DFT results

(11$\bar{2}$0) V$_2$SiN$_2$S$_2$ surface in P$\bar{6}$m2, 7.5 Å film / r2SCAN meta-GGA / mean distance to the nearest neighbour 1.966 Å / distance between the film's outermost nuclei 7.837 Å / shortest distance between two atoms 1.624 Å
TaPd$_6$Cu$_5$, slab model of the (010) surface, about 12 Å thick ({110} on the underlying tetragonal axes), with Ni for the outermost Cu / DFT-LDA / net magnetic moment 0.04 μB per atom
Ti3VN4 in Cmmm, neutral V vacancy, 32-atom cell, from the pure elements / r2SCAN meta-GGA / formation energy 1.71 eV
Cs2IrClBr5 in I4mm, (100) surface, 14.7 Å film / DFT (PBEsol) / net magnetic moment 0.11 μB per atom
CoPt4 in I4/m, (110) surface, 4.3 Å film / DFT (PBEsol) / density of states within about 0.2 eV of the Fermi level 1.744 states/eV per atom / spin polarisation near the Fermi level -24.58 % / largest spin moment on one atom 2.071 μB
rutile-type zirconia / DFT-LDA / calculated widest gap near the Fermi level 3.381 eV / calculated gap between filled and empty levels 3.381 eV [measured: ZrO2 (phase not stated): band gap 5.8 eV (gate oxide)]
BaAl2Te4 in P4/nbm / MACE-MPA-0 (machine-learned potential) / volume 37.2 Å³ per atom [measured: volume 34.77 Å³/atom (diffraction)]
LaYRu2Zn in Imm2, neutral Y vacancy, 30-atom cell / DFT (PBEsol) / density of states within about 0.4 eV of the Fermi level 0.697 states/eV per atom
CuAsSe$_2$ in Pnma, atomically thin sheet, 2 layers / r2SCAN+D3(BJ) / ionization potential 4.63 eV
Ti8Sn in I4/mmm / r2SCAN meta-GGA / lattice constant a 8.948 Å / lattice constant c 3.969 Å
(1 0 0) Zr$_2$ZnIn surface in I4/mmm, 4.3 Å film / DFT (PBEsol) / work function 3.77 eV
Pd2GeSi in P4mm / AM05 / density of states within about 0.4 eV of the Fermi level 0.284 states/eV per atom
Zr$_4$CuP in P4/mcc / HSE06 hybrid DFT / density of states within about 0.4 eV of the Fermi level 0.691 states/eV per atom
pyrite-type iridium oxide, H dopant on an O site, 12.5% H / r2SCAN meta-GGA / lattice constant a 4.852 Å / mean distance from the doped site to its 3 nearest neighbours 1.928 Å / change in volume per atom -1.784 %
BiSb$_3$SeTe$_5$, neutral Te vacancy (site 2 of 5) in a sheet, 20-atom cell, from the pure elements / PET-OMAD-S+D3(BJ) (machine-learned potential) / formation energy 1.73 eV
Zr2S3 in R-3 / r2SCAN meta-GGA / density of states within about 0.2 eV of the Fermi level 0.409 states/eV per atom
YCoRuGe$_2$ in I$\bar{4}$m2 / DFT (PBEsol) / density of states within about 0.2 eV of the Fermi level 0.437 states/eV per atom / shear modulus (Hill average) 74.37 GPa / Young's modulus (Hill average) 190.9 GPa / elastic constant C11 231.2 GPa / elastic constant C12 109.6 GPa / elastic constant C13 101.3 GPa
CaAu2AgAl2 in P-3m1, (11-20) surface, 6.6 Å film / DFT (PBEsol) / work function 4.21 eV
Mo$_3$Si$_5$C$_8$ in R3m, P dopant on a Si site (site 4 of 5), 20% P / HSE12 / density of states within about 0.4 eV of the Fermi level 0.292 states/eV per atom
ZrTiZn$_4$ in F$\bar{4}$3m, neutral Ti antisite on the Zr site, 24-atom cell / r2SCAN+D3(BJ) / density of states within about 0.4 eV of the Fermi level 0.413 states/eV per atom / spin polarisation near the Fermi level 2.57 % / net spin moment of the cell 10.22 μB / largest spin moment on one atom 1.391 μB
SrVCoP2 in I-4m2 / DFT (PBEsol) / formation energy -0.89 eV per atom
Sc$_3$CoAl$_3$Sn$_2$ in P31m / r2SCAN+rVV10 / density of states within about 0.4 eV of the Fermi level 0.410 states/eV per atom
Sc$_7$NiBr$_{12}$ in R$\bar{3}$, neutral Sc vacancy (next to 6 Br), 40-atom cell / DFT (PBEsol) / net spin moment of the cell 0.992 μB / largest spin moment on one atom 0.044 μB
NH$_4$At in P$\bar{4}$3m / DFT (PBEsol) / bulk modulus 17 GPa
HfTiMoNi in F-43m / mBEEF / density of states within about 0.2 eV of the Fermi level 0.483 states/eV per atom / mean Fermi velocity 3.309 10⁵ m/s
(1 1 0) V$_2$Pt$_3$ surface in I4/mmm, 5.7 Å film / r2SCAN meta-GGA / work function 5.00 eV
anti-Ruddlesden–Popper Ca$_4$Bi$_2$O, neutral Ca vacancy (10-fold site), 35-atom cell / HSE06 hybrid DFT (remark: doubtful: the moment doesn't fit the electron count, so bands are partly filled on this k-mesh) / calculated widest gap near the Fermi level 1.438 eV / calculated gap between filled and empty levels 0.000 eV / net spin moment of the cell 0.756 μB / largest spin moment on one atom 0.089 μB
silver hexafluorotantalate in P4$_2$/mcm, Sn dopant on a Ta site, 1 in 4 / HLE16 / calculated widest gap near the Fermi level 4.070 eV / calculated gap between filled and empty levels 0.000 eV
MgInVCl6 in P312, (11-20) surface, 12.6 Å film / r2SCAN+rVV10 / surface energy 0.31 J/m²
Ti$_2$PdCu$_2$Zn$_2$ in R$\bar{3}$m, neutral Zn antisite on the Pd site, 28-atom cell / HISS / density of states within about 0.4 eV of the Fermi level 0.282 states/eV per atom / spin polarisation near the Fermi level 2.78 % / net spin moment of the cell 5.553 μB / largest spin moment on one atom 0.599 μB
Bi$_2$Sb$_4$O$_8$BrCl in I4/mmm / TPSS / hole mass (harmonic mean over directions) 0.753 m_e
K$_4$Hf$_5$O$_{12}$ in P$\bar{3}$m1, neutral O vacancy (3-fold site), 42-atom cell, from the pure elements / SOGGA (remark: doubtful: it includes the strain energy of another functional's geometry) / formation energy 6.42 eV